How well do first-principles methods describe PrNi5Sn (P63/mmc)?

### Lattice constant a
| source | value | notes |
|---|---|---|
| DFT (PBE) | 4.93 Å | calculated |
| experiment | 4.925 Å | CeNi5Sn type |
| experiment | 4.929 Å | - |
| experiment | 4.911 Å | 76 K, neutron powder diffraction |

### Lattice constant c
| source | value | notes |
|---|---|---|
| DFT (PBE) | 19.75 Å | calculated |
| experiment | 19.746 Å | 76 K, neutron powder diffraction |
| experiment | 19.743 Å | 1.5 K, neutron powder diffraction |
| experiment | 19.794 Å | - |